orthorhombic Ga5P3As2 (100) surface (Imm2), 5.9 Å slab by HISS => theoretical minimum direct band gap 1.478 eV [experimental value: GaP0.6As0.4 (alloy, F-43m): smallest direct gap = 2.16 eV (polycrystal, 1e+17 carriers per cm³, 300 K, electroreflectance)]
PtNiS4 (P2/m), sheet, 2 layers by HSE06+D3(BJ) => theoretical minimum direct band gap 1.023 eV
Li2HCl (R-3m), (11-20) surface, 5.0 Å film by r²SCAN => theoretical minimum direct band gap 4.013 eV
tetragonal PbSn2SSe2 (110) surface (I4/mmm), 5.9 Å slab by GGA-PBEsol => theoretical minimum direct band gap 0.830 eV
orthorhombic WMoS4 (Cmm2), isolated sheet, layer number N = 1 by HSE06+D3(BJ) => theoretical minimum direct band gap 2.200 eV [experimental value: bulk WMoS4 (alloy, P63/mmc): smallest direct gap = 1.85 eV (photoluminescence)]
tetragonal LiGaO2 (110) surface (I-42d), 9.5 Å slab by HSE => theoretical minimum direct band gap 4.391 eV [experimental value: bulk LiGaO2 (Pna21): band gap = 5.6 eV (powder, optical band gap)]
cubic CoAsTe (001) surface (P213), 11.8 Å slab by HSE => theoretical minimum direct band gap 0.909 eV
ScSeS (C2/m), (001) surface, 20.2 Å film by HSE => theoretical minimum direct band gap 1.916 eV
hexagonal Li2ZnSi (0001) surface (P63/mmc), 4.1 Å slab by HSE => theoretical minimum direct band gap 0.429 eV
Mg3MoN4 (C2/m), (001) surface, 12.1 Å film by HISS => theoretical minimum direct band gap 3.736 eV
monoclinic LiCaGaN2 (010) surface (P21/c), 6.9 Å slab by HSE => theoretical minimum direct band gap 2.672 eV
orthorhombic SrGaP (110) surface (Pnma), 7.7 Å slab by HSE => theoretical minimum direct band gap 0.289 eV
MgHg4STe4 (I-4m2), (100) surface, 4.5 Å film by HSE => theoretical minimum direct band gap 1.565 eV
InGa2AlS6 (C2/c), (001) surface, 6.2 Å film by HSE => theoretical minimum direct band gap 3.178 eV
Hg2SeTe (Pmn21), (110) surface, 12.0 Å film by r²SCAN => theoretical minimum direct band gap 1.365 eV
Na2PtS2 (Cmc21), (100) surface, 5.3 Å film by HSE (remark: doubtful: the k-mesh, or the interpolation on it, may be too coarse) => theoretical minimum direct band gap 0.262 eV